copper selenide (Cu3Se2) (R32) by r²SCAN => mean atomic volume 16.8 Å³ per atom; vs experiment: Cu3Se2 (P-421m): volume 17.54 Å³/atom (diffraction)
lanthanum rhodium arsenide (La2Rh3As) (R-3m) by r²SCAN => 5d orbital population per La atom (occupied states) 2.2, La 5d-band center vs. E_F (occupied states) -2.91 eV, 4f orbital population per La atom (occupied states) 0.3, La 4f-band center vs. E_F (occupied states) -2.08 eV, 4d orbital population per Rh atom (occupied states) 8.3, Rh 4d-band center vs. E_F (occupied states) -2.62 eV